Relaxed structures from a DFT study of C on O's site in MgAl2O4 (Fd-3m)

They can include metastable forms and reference structures, such as a clean host or a free molecule. Learned potentials proposed many of the starting structures, and made any amorphous part.

A periodic cell (Al52CMg26O103, charge +6), relaxed in r2SCAN with forces of up to 0.12 eV/Å left:
182
Lattice="12.1271 4.0424 0 4.0424 0 12.1271 0 -12.1271 4.0424" pbc="T T T"
Mg 9.126 0.988 0.997
O 1.914 -2.14 1.909
O 9.998 -2.148 1.92
O 12.257 0.061 1.901
Al 2.042 -4.008 1.961
Al 8.076 -1.998 1.998
Al 6.101 -0.021 2.012
O 4.112 0.208 1.958
Al 12.116 1.947 1.997
O 6.138 -1.906 2.116
O 7.986 -0.112 2.115
O 3.949 -4.235 2.218
O 10.222 2.101 2.152
Mg 7.105 -5.039 3.023
Mg 3.031 -1.021 3.005
Mg 11.083 -1.007 3.016
O 6.234 -8.261 3.916
Al 1.801 -5.888 3.856
O 12.048 -5.931 3.906
O 2.122 -4.129 3.914
Al 12.146 -4.079 3.916
O 7.906 -1.872 3.879
O 6.158 -0.089 3.907
O 12.014 2.001 3.944
Al 8.149 -8.125 4.031
Al 6.038 -2.002 4.022
Al 8.068 0.004 4.04
Al 10.086 1.958 4.046
O 1.892 -7.97 4.079
Al 10.115 -6.089 4.053
Al 4.035 -3.988 4.081
O 1.836 0.144 4.13
O 4.131 -10.152 4.216
O 10.052 -7.979 4.161
O 3.79 -6.171 4.153
O 8.194 -6.187 4.172
O 10.285 -4.166 4.155
O 5.942 -3.97 4.178
O 12.184 -2.19 4.218
O 4.139 -2.116 4.152
O 9.983 0.049 4.185
O 8.217 1.882 4.175
Mg 5.46 -6.913 4.904
Mg 9.011 -2.889 4.933
Mg 0.861 -11.233 4.973
Mg 5.117 0.999 5.078
Mg 13.149 0.978 5.101
Al 2.938 -7.325 5.309
O 5.967 -2.115 5.938
O 6.079 -10.217 5.953
Al 4.316 -10.093 6.029
O 8.234 -7.973 5.95
O 10.048 -6.208 5.976
O 1.897 -6.096 5.964
O 4.151 -3.914 5.955
O 8.201 0.077 5.962
O 10.011 1.903 5.957
Al 10.128 -8.103 6.085
Al 8.134 -6.086 6.095
O 12.3 -4.089 6.149
Al 6.093 -3.995 6.084
Al 4.046 -1.995 6.066
Al 12.147 -1.917 6.127
O 3.882 -0.06 6.125
Al 10.086 0.032 6.082
Al 8.102 2.015 6.079
Al 14.124 4.004 6.115
O 4.11 -8.197 6.187
O 12.036 -8.25 6.241
O 6.259 -5.881 6.221
O 8.155 -4.136 6.201
O 10.286 -2.143 6.218
O 2.108 -1.889 6.16
O 11.981 -0.112 6.171
O 1.498 -9.945 6.44
Mg 10.315 -4.378 6.448
C 13.158 -4.752 6.809
Mg 7.2 -9.11 7.076
Mg 3.06 -4.965 7.142
Mg 7.084 -1.02 7.107
O 3.939 -9.912 7.9
O 13.666 -4.372 7.938
O 3.923 -1.884 7.947
O 10.259 -8.219 7.999
O 8.022 -5.928 8.011
O 6.204 -4.114 7.975
O 12.037 -1.887 7.982
O 10.204 -0.142 7.951
Al 12.1 -8.35 8.097
Al 4.328 -8.044 8.074
O 4.172 -6.219 8.124
Al 6.147 -6.013 8.112
Al 4.037 0.015 8.08
Al 12.112 0.029 8.111
Al 14.139 2.027 8.095
Al 2.254 -10.256 8.244
O 6.097 -7.966 8.191
Al 8.095 -4.017 8.163
O 8.215 -2.125 8.234
Al 10.107 -2.019 8.154
O 5.935 0.114 8.173
O 14.015 0.133 8.186
O 12.227 1.925 8.18
O 10.032 -3.94 8.275
Mg 9.145 -7.064 9.108
Mg 5.057 -2.992 9.094
Mg 9.1 0.991 9.087
Mg 12.979 -2.944 9.24
O 4.136 -8.013 9.899
O 12.202 -7.886 9.915
O 5.943 -6.188 9.981
O 13.959 -6.139 9.967
O 8.203 -3.926 10.044
O 10.02 -2.134 10.042
O 4.128 0.113 9.988
O 12.234 0.102 9.996
O 14.043 1.908 9.979
Al 6.14 -8.079 10.125
Al 4.038 -6.064 10.084
Al 8.094 -2.006 10.147
Al 6.057 0 10.089
Al 14.152 0.005 10.098
Al 12.144 2.013 10.097
O 6.192 -9.978 10.199
O 8.02 -8.193 10.227
O 3.941 -4.165 10.174
Al 10.098 -4.058 10.153
O 6.177 -1.891 10.224
O 14.273 -1.926 10.184
O 7.97 -0.084 10.241
O 10.222 2.108 10.21
O 10.256 -5.977 10.27
O 12.019 -4.22 10.281
Al 12.096 -6.072 10.394
Mg 3.039 -9.059 11.126
Mg 11.094 -9.077 11.124
Mg 7.071 -5.068 11.111
Mg 15.165 2.994 11.101
Mg 11.102 -0.976 11.153
O 7.98 -10.006 12.019
O 6.18 -8.198 12.003
O 14.229 -8.17 12.005
O 3.935 -5.979 11.976
O 6.167 -0.087 12.029
O 14.28 -0.128 11.999
O 12.064 2.102 12.002
Al 6.065 -10.112 12.11
Al 8.102 -8.106 12.129
O 10.215 -4.174 12.072
Al 4.057 -4.065 12.094
Al 6.062 -2.015 12.113
Al 14.156 -2.017 12.115
O 7.966 -1.89 12.059
Al 8.061 0.014 12.138
Al 10.18 1.996 12.091
O 4.13 -10.207 12.216
Al 10.075 -6.063 12.204
O 12.012 -5.962 12.173
Al 12.107 -4.015 12.191
O 5.973 -3.931 12.224
O 14.024 -3.932 12.229
O 4.156 -2.147 12.239
O 12.24 -2.128 12.23
O 10.008 -7.961 12.269
O 8.188 -6.179 12.253
O 9.96 0.131 12.261
Mg 5.05 -7.082 13.082
Mg 13.178 -7.092 13.225
Mg 9.064 -3.059 13.157
O 5.925 -10.222 14.009
O 8.188 -7.989 14.043
Al 4.035 -10.123 14.116
Al 10.129 -8.117 14.149
O 9.954 -6.197 14.138
Al 8.065 -6.116 14.114
Al 14.143 -4.032 14.101
O 12.257 -3.904 14.078
O 3.91 -8.167 14.232
O 6.158 -5.945 14.222
O 12.038 -8.215 14.27
O 14.255 -5.903 14.302
Mg 7.086 -9.167 15.073

A periodic cell (Al24CMg12O47, charge +6), relaxed in r2SCAN with forces of up to 0.22 eV/Å left:
84
Lattice="-8.0847 -4.0424 4.0424 -4.0424 4.0424 8.0847 -4.0424 8.0847 -4.0424" pbc="T T T"
Al -4.178 6.093 -2.035
O -5.976 6.133 -1.857
O -9.92 3.954 -0.202
O -3.924 6.21 -0.151
Al -8.046 4.068 -0.149
O -5.941 7.933 -0.067
Al -6.059 6.058 0.009
Al -2.044 1.992 0.054
O -3.917 1.92 0.163
O -6.188 4.164 0.197
O -7.965 5.962 0.205
Mg -11.453 4.716 0.617
Mg -7.073 9.137 0.957
Mg -7.11 1.039 1.079
O -8.305 4.27 1.924
O -6.059 5.932 1.939
Al -2.072 0.016 2.047
O -3.93 0.095 1.955
O -2.127 1.911 1.957
O -9.822 2.587 1.995
Al -7.806 6.239 2.026
O -8.233 -0.115 2.145
Al -4.048 1.974 2.089
O -12.279 3.923 2.133
Al -5.912 3.999 2.065
O -8.217 8.008 2.118
O -5.987 2.15 2.151
O -4.144 3.84 2.229
C -9.335 3.707 2.444
Mg -5.059 -1.008 3.068
Mg -4.935 7.142 3.054
O -9.917 4.227 3.498
O -8.21 6.225 3.836
O -10.016 0.08 3.904
O -5.992 3.97 3.913
O -9.952 8.008 3.867
O -8.249 -1.86 3.954
Mg -9.825 2.126 3.954
Al -6.101 2.078 4.024
O -4.207 2.132 3.987
Al -12.212 4.088 3.99
Al -8.017 8.187 4.04
Al -8.024 -0.016 4.07
Al -4.044 4.025 4.105
O -11.815 5.92 4.06
O -6.147 0.1 4.222
O -7.962 1.909 4.183
Al -10.011 6.223 4.231
O -6.108 8.294 4.203
O -7.856 10.108 4.208
Mg -11.133 9.155 4.995
Mg -7.108 5.021 5.053
Mg -11.253 0.885 5.245
O -11.878 4.163 5.838
O -7.908 0.126 5.993
O -6.188 2.046 5.957
O -10 2.21 5.995
O -3.89 4.165 6.008
O -10.117 5.931 5.971
Al -12.071 6.08 6.024
O -7.887 8.287 5.957
Al -6.049 0.286 6.053
Al -8.065 2.076 6.094
O -13.959 6.154 6.088
Al -6.038 7.877 6.055
O -12.16 7.966 6.093
O -8.246 3.977 6.206
O -5.98 6.107 6.212
Al -10.082 4.083 6.324
Mg -9.046 -1.008 7.072
Mg -5.061 3.072 7.056
Mg -9.038 7.11 7.145
Al -14.043 6.112 7.936
O -12.175 6.196 7.919
O -8.23 2.156 7.952
O -10.026 3.912 8.082
Al -8.078 4.052 8.142
O -10.197 0.121 8.172
O -11.994 1.903 8.201
Al -10.097 2.013 8.171
O -6.149 4.133 8.245
Al -10.061 0.016 10.033
O -10.197 1.905 10.033
Al -12.101 2.023 10.106

A periodic cell (Al52CMg26O103, charge +6), relaxed in r2SCAN with forces of up to 0.10 eV/Å left:
182
Lattice="12.1271 4.0424 0 4.0424 0 12.1271 0 -12.1271 4.0424" pbc="T T T"
Mg 9.119 1.023 0.989
O 0.223 -3.801 1.921
O 10.045 -2.121 1.901
O 3.727 0.267 1.886
Al 2.063 -4.21 1.971
Al 8.143 -2.048 2.013
O 2.287 -1.452 2.003
Al 6.298 -0.023 2
Al 11.983 2.057 2.026
O 3.919 -4.138 2.103
O 6.2 -1.877 2.089
O 8.086 -0.117 2.13
O 10.191 2.127 2.185
C 2.739 -0.321 2.435
Mg 7.11 -5.049 3.014
Mg 11.139 -0.985 3.005
O 2.184 0.165 3.52
O 6.167 -8.213 3.943
O 3.898 -5.901 3.921
O 12.039 -5.909 3.928
O 10.242 -4.129 3.935
O 2.121 -3.943 3.865
O 7.99 -1.897 3.912
O 6.175 -0.087 3.863
O 12.289 2.205 3.878
Al 8.091 -8.082 4.027
Al 2.019 -6.042 4.026
Al 10.104 -6.016 4.038
Al 4.131 -4.035 4.018
Al 12.138 -4.027 4.035
Al 6.084 -2.002 4.009
Mg 2.318 -1.907 3.969
O 8.222 -6.192 4.13
O 5.987 -3.916 4.12
O 4.193 -2.103 4.141
Al 8.117 -0.018 4.058
Al 10.001 2.017 4.076
O 4.153 -10.202 4.201
O 10.099 -7.983 4.153
O 1.941 -7.95 4.196
O 12.265 -2.085 4.154
O 10.053 0.139 4.164
O 8.172 1.899 4.155
Mg 0.466 -11.659 4.463
Mg 5.061 -7.025 4.997
Mg 9.086 -3.035 5.038
Mg 5.04 0.992 5.014
Mg 12.917 0.865 5.178
O 8.206 -7.982 5.924
O 1.912 -6.013 5.929
O 4.18 -3.901 5.923
O 5.989 -2.107 5.935
O 8.194 0.118 5.944
O 10.021 1.921 5.944
O 6.012 -10.27 5.973
Al 4.276 -9.95 6.027
Al 2.019 -7.792 6.048
O 10.004 -6.173 5.955
Al 8.084 -6.051 6.045
Al 6.103 -4.033 6.043
O 12.3 -3.912 5.957
O 2.111 -1.873 5.988
O 3.854 -8.191 6.113
Al 10.054 -8.05 6.063
O 6.171 -5.952 6.144
Al 4.135 -2.012 6.073
Al 12.06 -2.014 6.076
Al 10.061 -0.019 6.106
O 11.967 -8.18 6.179
O 7.988 -4.165 6.152
O 10.192 -1.938 6.175
O 3.889 -0.101 6.168
O 11.927 -0.169 6.262
Mg 11.155 -5.053 7.047
Mg 7.117 -9.068 7.085
Mg 3.078 -4.969 7.08
Mg 7.112 -1.019 7.075
O 3.856 -9.985 7.838
O 2.107 -8.204 7.88
O 7.97 -5.973 7.949
O 6.184 -4.156 7.945
O 3.898 -1.922 7.948
O 10.2 -8.219 7.999
Al 12.009 -8.048 8.039
O 12.017 -1.942 7.983
O 10.191 -0.138 7.998
Al 4.063 -8.013 8.08
O 5.921 -7.982 8.145
O 12.396 -6.225 8.111
Al 6.076 -6.046 8.055
Al 8.106 -4.064 8.063
Al 10.111 -2.054 8.083
Al 4.066 -0.009 8.12
Al 12.088 -0.036 8.134
Al 14.135 1.97 8.135
O 4.139 -6.156 8.17
O 10.023 -3.971 8.192
O 8.217 -2.162 8.176
O 5.94 0.1 8.161
O 14.025 0.107 8.189
O 12.239 1.901 8.17
Al 2.069 -9.975 8.263
Mg 5.082 -3.031 9.038
Mg 9.108 1.049 9.036
Mg 9.064 -7.055 9.107
Mg 13.146 -2.992 9.121
O 12.352 -7.992 9.892
O 4.118 -7.979 9.953
O 5.949 -6.172 9.971
O 14.114 -6.248 10.006
O 8.213 -3.948 9.985
O 10.021 -2.159 9.992
Al 8.136 -2.04 10.044
Al 6.115 0.03 10.016
O 12.231 0.097 10.015
O 14.007 1.864 9.99
Al 8.057 -10.1 10.105
Al 6.059 -8.084 10.084
Al 12.129 -6.066 10.138
Al 4.068 -6.035 10.102
Al 10.128 -4.062 10.09
O 6.207 -1.899 10.137
O 8.011 -0.093 10.137
Al 14.15 -0.013 10.116
O 4.179 0.104 10.071
Al 12.108 2.007 10.093
O 6.137 -9.996 10.179
O 7.957 -8.198 10.19
O 10.266 -5.991 10.189
O 12.081 -4.197 10.192
O 3.974 -4.094 10.226
O 14.299 -1.887 10.227
O 10.209 2.117 10.217
Al 14.16 -8.088 10.346
Mg 15.1 2.949 11.028
Mg 11.129 -9.069 11.103
Mg 7.08 -5.046 11.097
Mg 11.102 -1.027 11.127
Mg 3.074 -9.079 11.158
O 6.224 -0.07 11.915
O 7.959 -9.987 11.985
O 6.158 -8.196 11.982
O 12.058 -5.988 12.002
O 3.995 -5.901 12.024
O 10.254 -4.169 11.997
Al 6.153 -1.968 11.957
O 8.008 -1.861 11.975
O 14.332 -0.058 12.036
Al 8.1 0.036 11.962
O 12.025 2.122 12.016
Al 6.058 -10.094 12.093
O 14.247 -8.247 12.115
Al 8.079 -8.081 12.107
Al 10.12 -6.068 12.126
Al 4.08 -4.015 12.105
Al 12.163 -4.04 12.12
Al 14.183 -2.01 12.136
Al 10.149 2.029 12.085
O 4.14 -10.249 12.248
O 10.001 -7.974 12.228
O 8.193 -6.167 12.23
O 14.076 -3.917 12.231
O 12.273 -2.119 12.225
O 6.014 -3.803 12.29
O 4.273 -1.945 12.316
O 9.945 0.107 12.299
Mg 5.059 -7.1 13.112
Mg 9.119 -3.022 13.105
Mg 13.131 -7.055 13.205
O 5.967 -10.205 14
O 8.194 -7.976 14.037
O 10.01 -6.176 14.043
O 12.273 -3.932 14.024
Al 4.056 -10.065 14.131
Al 10.106 -8.089 14.136
Al 8.126 -6.084 14.131
Al 14.179 -4.029 14.145
O 3.962 -8.178 14.261
O 12.02 -8.216 14.269
O 6.164 -5.986 14.268
O 14.285 -5.938 14.265
Mg 7.058 -9.09 15.153

A periodic cell (Al24CMg12O47, charge +4), relaxed in r2SCAN with forces of up to 0.47 eV/Å left:
84
Lattice="-8.0847 -4.0424 4.0424 -4.0424 4.0424 8.0847 -4.0424 8.0847 -4.0424" pbc="T T T"
Al -4.088 6.155 -2.047
O -5.947 6.129 -1.872
O -9.964 3.975 -0.277
Al -8.088 4.071 -0.088
O -3.977 6.216 -0.142
O -5.943 7.935 -0.064
Al -2.021 1.963 0.043
Al -6.041 6.051 0.005
O -3.916 1.93 0.137
O -6.205 4.147 0.196
O -7.967 5.956 0.177
Mg -11.17 4.931 0.906
Mg -7.078 9.102 0.99
Mg -7.111 1.037 1.059
O -3.934 0.102 1.939
O -2.138 1.928 1.932
O -10.055 2.696 1.942
O -6.084 5.917 1.942
Al -2.07 0.007 2.042
O -8.256 4.221 2.006
Al -7.863 6.117 2.032
O -8.201 -0.134 2.149
Al -4.046 1.992 2.061
O -12.349 3.972 2.121
Al -5.996 3.981 2.073
O -8.22 7.935 2.121
O -5.967 2.116 2.156
O -4.171 3.87 2.185
C -9.674 4.127 2.269
Mg -5.042 -1.026 3.044
Mg -4.974 7.14 3.038
O -9.985 4.212 3.731
Mg -9.685 2.25 3.816
O -9.966 0.101 3.889
O -5.964 3.941 3.932
O -8.197 6.209 3.88
O -9.965 7.938 3.875
O -8.218 -1.898 3.96
Al -6.056 2.051 4.041
O -4.17 2.12 3.963
Al -12.173 4.091 3.99
Al -8.005 -0.031 4.074
Al -4.042 4.032 4.067
O -11.877 5.943 4.094
Al -8.025 8.145 4.053
O -6.117 0.059 4.238
O -7.892 1.869 4.209
Al -10.029 6.111 4.215
O -6.102 8.291 4.224
O -7.904 10.044 4.174
Mg -7.098 5.008 5.043
Mg -11.107 9.124 5.006
Mg -11.227 0.911 5.183
O -11.892 4.153 5.863
O -3.899 4.159 5.936
O -7.884 0.088 6
O -6.137 2.018 5.992
O -9.969 2.186 5.994
O -10.131 5.923 5.989
Al -12.092 6.076 6.047
O -7.868 8.289 5.975
Al -6.021 0.248 6.081
Al -8.035 2.055 6.096
O -13.979 6.143 6.114
Al -6.024 7.889 6.058
O -12.165 7.961 6.109
O -8.215 3.958 6.206
O -5.961 6.106 6.21
Al -10.069 4.063 6.256
Mg -9.058 -1.019 7.075
Mg -5.006 3.112 7.094
Mg -9.052 7.128 7.125
O -12.207 6.205 7.949
O -8.216 2.135 7.954
O -10.013 3.917 8.043
Al -14.089 6.163 8.016
O -10.198 0.124 8.146
Al -10.096 2.016 8.13
Al -8.076 4.048 8.123
O -11.994 1.917 8.174
O -6.185 4.128 8.228
Al -10.07 0.005 10.02
O -10.193 1.913 9.994
Al -12.085 1.998 10.104

A periodic cell (Al52CMg26O103, charge +4), relaxed in r2SCAN with forces of up to 0.16 eV/Å left:
182
Lattice="12.1271 4.0424 0 4.0424 0 12.1271 0 -12.1271 4.0424" pbc="T T T"
Mg 9.126 1.027 0.993
O 0.229 -3.803 1.932
O 10.044 -2.127 1.902
O 2.011 -1.365 1.922
Al 2.057 -4.201 1.973
Al 8.14 -2.045 2.014
Al 6.238 -0.044 2.024
O 3.785 0.182 1.991
Al 12.074 2.127 1.986
O 3.929 -4.159 2.105
O 6.211 -1.903 2.105
O 8.06 -0.119 2.122
C 2.399 0.096 2.245
O 10.22 2.123 2.159
Mg 7.103 -5.055 3.005
Mg 11.153 -0.973 2.991
O 2.081 0.178 3.725
Mg 2.428 -1.772 3.796
O 6.154 -8.222 3.94
O 3.9 -5.924 3.928
O 12.037 -5.945 3.927
O 10.24 -4.152 3.932
O 2.151 -3.934 3.852
O 8.004 -1.908 3.917
O 6.203 -0.105 3.893
O 12.203 2.208 3.882
Al 8.074 -8.085 4.03
Al 2.022 -6.061 4.021
Al 10.1 -6.06 4.036
Al 4.127 -4.046 4.024
Al 12.129 -4.045 4.024
Al 6.099 -2.021 4.022
Al 8.131 -0.015 4.047
Al 10.076 2.023 4.049
O 9.986 -7.983 4.14
O 8.192 -6.184 4.136
O 5.995 -3.941 4.134
O 4.234 -2.142 4.149
O 12.269 -2.096 4.146
O 8.206 1.896 4.145
O 4.136 -10.219 4.192
O 1.933 -7.978 4.187
O 10.058 0.128 4.157
Mg 0.91 -11.272 4.912
Mg 5.047 -7.062 5.023
Mg 9.095 -3.048 5.042
Mg 5.038 0.977 5.004
Mg 12.979 0.913 5.133
O 8.176 -7.982 5.94
O 9.976 -6.165 5.948
O 1.92 -6.045 5.929
O 4.178 -3.924 5.93
O 12.293 -3.933 5.947
O 5.992 -2.127 5.946
O 8.212 0.113 5.94
O 10.033 1.912 5.94
O 5.983 -10.284 5.982
Al 4.212 -10.072 6.046
Al 8.073 -6.057 6.046
O 2.144 -1.872 5.952
O 3.842 -8.255 6.111
Al 10.039 -8.064 6.051
Al 2.021 -7.834 6.05
Al 6.094 -4.044 6.052
Al 4.12 -2.026 6.06
Al 12.077 -2.012 6.066
Al 10.087 -0.012 6.086
O 11.879 -8.131 6.155
O 6.16 -5.962 6.155
O 7.98 -4.163 6.165
O 10.209 -1.937 6.172
O 11.97 -0.151 6.229
O 3.909 -0.105 6.168
Al 14.164 4.029 6.228
Mg 7.104 -9.097 7.087
Mg 3.072 -4.984 7.088
Mg 11.12 -5.049 7.05
Mg 7.117 -1.021 7.063
O 3.864 -9.993 7.881
O 2.09 -8.252 7.874
O 3.9 -1.931 7.934
O 10.198 -8.209 8.001
Al 12.042 -8.033 8.024
O 7.965 -5.968 7.958
O 6.172 -4.164 7.956
O 12.03 -1.935 7.974
O 10.213 -0.132 7.984
Al 4.05 -8.065 8.079
O 5.921 -7.992 8.15
O 12.322 -6.179 8.145
Al 6.068 -6.06 8.061
Al 8.095 -4.059 8.076
Al 10.111 -2.045 8.088
Al 4.065 -0.006 8.084
Al 12.109 -0.023 8.12
O 5.955 0.103 8.138
Al 14.149 1.992 8.146
Al 2.043 -10.07 8.232
O 4.128 -6.19 8.163
O 10.015 -3.957 8.197
O 8.215 -2.155 8.182
O 14.035 0.12 8.194
O 12.25 1.906 8.174
Mg 9.104 1.03 9.042
Mg 9.072 -7.059 9.1
Mg 5.071 -3.025 9.056
Mg 13.147 -3.019 9.108
O 12.33 -7.988 9.902
O 4.12 -7.983 9.958
O 5.945 -6.178 9.972
O 14.088 -6.238 10.006
O 8.208 -3.946 9.993
O 10.017 -2.149 10
Al 6.094 0.013 10.004
O 4.164 0.099 9.965
O 12.241 0.104 10.012
O 14.037 1.901 10.016
Al 8.081 -10.103 10.089
Al 6.059 -8.092 10.079
Al 12.12 -6.064 10.124
Al 4.058 -6.047 10.101
Al 10.118 -4.051 10.101
Al 8.111 -2.031 10.069
Al 14.159 0.001 10.122
Al 12.122 2.013 10.105
O 6.154 -10.002 10.166
O 7.96 -8.199 10.186
O 10.247 -5.977 10.201
O 12.062 -4.183 10.205
O 3.965 -4.123 10.215
O 6.202 -1.915 10.156
O 14.288 -1.897 10.216
O 8.015 -0.107 10.15
O 10.207 2.11 10.216
Mg 3.055 -9.087 11.14
Mg 11.136 -9.071 11.095
Mg 7.065 -5.037 11.105
Mg 11.102 -1.014 11.134
Mg 15.157 3.047 11.091
O 6.187 -0.052 11.836
O 7.969 -9.992 11.978
O 6.162 -8.198 11.976
O 12.044 -5.98 12.006
O 3.986 -5.905 12.025
O 10.24 -4.16 12.011
Al 6.1 -1.92 12.032
O 7.978 -1.862 12
O 14.311 -0.083 12.031
Al 8.063 0.02 12.022
O 12.004 2.112 12.019
Al 6.06 -10.101 12.081
O 14.239 -8.245 12.061
Al 8.079 -8.087 12.098
Al 10.113 -6.066 12.124
Al 4.072 -3.99 12.11
Al 12.154 -4.039 12.122
Al 14.18 -2.01 12.131
Al 10.125 2.012 12.099
O 4.148 -10.235 12.219
O 9.997 -7.978 12.222
O 8.186 -6.173 12.227
O 14.071 -3.921 12.231
O 12.268 -2.122 12.228
O 6.018 -3.811 12.298
O 4.213 -2.051 12.254
O 9.933 0.09 12.31
Mg 5.051 -7.11 13.108
Mg 9.096 -3.008 13.119
Mg 13.133 -7.073 13.181
O 5.965 -10.205 13.983
O 8.193 -7.981 14.029
O 10.004 -6.185 14.038
O 12.274 -3.937 14.025
Al 4.058 -10.111 14.128
Al 10.102 -8.1 14.133
Al 8.122 -6.088 14.129
Al 14.177 -4.044 14.142
O 3.958 -8.201 14.257
O 12.004 -8.214 14.259
O 6.163 -5.994 14.268
O 14.28 -5.955 14.258
Mg 7.068 -9.106 15.136

A periodic cell (Al24CMg12O47, charge +5, atomic moments summing to 0.3 μB), relaxed in r2SCAN with forces of up to 0.23 eV/Å left:
84
Lattice="-8.0847 -4.0424 4.0424 -4.0424 4.0424 8.0847 -4.0424 8.0847 -4.0424" pbc="T T T"
Al -4.172 6.111 -2.043
O -5.973 6.151 -1.86
O -9.943 3.972 -0.18
Al -8.055 4.069 -0.168
O -3.921 6.221 -0.151
O -5.959 7.937 -0.081
Al -2.035 1.97 0.049
Al -6.096 6.059 0.012
O -3.929 1.929 0.146
O -6.192 4.162 0.172
O -7.984 5.95 0.171
Mg -11.165 5.044 0.927
Mg -7.075 9.15 0.96
Mg -7.129 1.036 1.068
Mg -3.189 4.915 1.19
O -3.941 0.102 1.945
O -2.137 1.919 1.946
O -8.239 4.206 1.931
O -6.135 5.931 1.926
Al -2.067 0.022 2.028
O -9.773 2.54 2
Al -7.937 6.243 2.02
Al -4.069 1.98 2.071
O -6.004 2.145 2.149
O -12.258 3.943 2.122
Al -5.971 4.004 2.066
O -8.17 8.048 2.139
O -8.226 -0.127 2.157
O -4.186 3.851 2.218
C -9.262 3.644 2.467
Mg -4.987 7.128 3.035
Mg -5.068 -1.002 3.051
O -9.835 4.151 3.53
O -10.009 0.072 3.915
O -6 3.956 3.924
O -8.159 6.249 3.88
O -9.932 8.043 3.913
O -8.241 -1.883 3.961
Mg -9.822 2.111 3.976
Al -6.092 2.061 4.045
O -4.203 2.13 3.962
Al -12.239 4.079 3.993
Al -8.008 8.182 4.05
Al -8.023 -0.02 4.073
Al -4.062 4.027 4.091
O -11.845 5.902 4.053
Al -10.008 6.22 4.094
O -6.149 0.108 4.205
O -7.955 1.904 4.197
O -6.083 8.304 4.223
O -7.844 10.082 4.221
Mg -11.127 9.164 4.995
Mg -7.111 5.021 5.058
O -11.895 4.153 5.838
O -10.121 5.917 5.891
O -7.921 0.124 5.993
O -6.159 2.001 5.986
O -10.011 2.196 6.006
O -3.905 4.154 5.962
Al -12.066 6.085 5.999
O -7.869 8.299 5.98
Al -6.033 0.189 6.067
Al -8.039 2.061 6.105
O -13.964 6.171 6.09
Al -6.032 7.88 6.059
O -12.179 7.976 6.077
O -8.243 3.963 6.206
O -5.977 6.105 6.218
Al -10.085 4.084 6.295
Mg -9.059 -1.004 7.074
Mg -5.014 3.084 7.1
Mg -9.059 7.101 7.095
Al -14.055 6.128 7.944
O -12.172 6.208 7.899
O -8.246 2.153 7.958
Al -10.117 2.015 8.147
O -10.033 3.924 8.063
Al -8.087 4.051 8.133
O -10.213 0.124 8.16
O -12.014 1.913 8.19
O -6.186 4.123 8.235
Al -10.087 0.023 10.041
O -10.21 1.91 10.018
Al -12.107 2 10.12

A periodic cell (Al24CMg12O47, charge +6), relaxed in HSE06 with forces of up to 0.15 eV/Å left:
84
Lattice="-8.0847 -4.0424 4.0424 -4.0424 4.0424 8.0847 -4.0424 8.0847 -4.0424" pbc="T T T"
Al -4.182 6.093 -2.029
O -5.98 6.131 -1.856
O -9.923 3.952 -0.207
Al -8.049 4.069 -0.151
O -3.929 6.209 -0.15
O -5.939 7.932 -0.069
Al -6.066 6.055 0.009
Al -2.045 1.993 0.054
O -3.917 1.92 0.164
O -6.191 4.164 0.2
O -7.963 5.965 0.206
Mg -11.46 4.707 0.615
Mg -7.073 9.134 0.958
Mg -7.117 1.043 1.077
O -3.928 0.093 1.95
O -8.316 4.276 1.919
O -6.06 5.932 1.939
Al -2.07 0.016 2.046
O -2.131 1.91 1.957
O -9.797 2.605 1.999
Al -7.805 6.24 2.029
O -8.231 -0.119 2.15
Al -4.048 1.971 2.088
O -5.984 2.149 2.149
O -12.283 3.923 2.135
Al -5.922 3.997 2.068
O -8.218 8.008 2.121
O -4.152 3.841 2.231
C -9.329 3.716 2.443
Mg -5.06 -1.008 3.068
Mg -4.936 7.142 3.057
O -9.902 4.224 3.489
O -8.206 6.233 3.838
O -10.014 0.079 3.907
Mg -9.817 2.13 3.95
O -5.989 3.968 3.915
O -9.952 8.008 3.866
O -8.249 -1.859 3.957
Al -6.098 2.078 4.021
O -4.203 2.134 3.983
Al -12.211 4.08 3.993
Al -8.016 8.189 4.044
Al -8.023 -0.011 4.077
Al -4.045 4.025 4.108
O -11.807 5.914 4.059
O -6.148 0.101 4.223
O -7.954 1.909 4.184
Al -10.006 6.224 4.229
O -6.108 8.298 4.209
O -7.855 10.111 4.212
Mg -11.136 9.153 4.994
Mg -7.111 5.021 5.051
Mg -11.26 0.882 5.245
O -11.878 4.161 5.842
O -7.904 0.123 5.997
O -6.188 2.043 5.959
O -10.001 2.203 5.993
O -3.891 4.168 6.01
O -10.113 5.927 5.968
Al -12.07 6.076 6.022
O -7.887 8.29 5.958
Al -6.051 0.284 6.053
Al -8.07 2.072 6.09
O -13.957 6.155 6.084
Al -6.037 7.882 6.06
O -12.163 7.965 6.092
O -8.245 3.973 6.208
O -5.983 6.111 6.213
Al -10.081 4.073 6.316
Mg -9.044 -1.011 7.074
Mg -5.063 3.071 7.056
Mg -9.04 7.112 7.144
Al -14.042 6.112 7.928
O -12.176 6.2 7.911
O -8.235 2.157 7.951
O -10.024 3.913 8.078
Al -8.076 4.053 8.137
O -10.201 0.121 8.173
O -11.995 1.902 8.205
Al -10.101 2.014 8.172
O -6.148 4.137 8.245
Al -10.062 0.016 10.032
O -10.198 1.906 10.029
Al -12.103 2.025 10.108
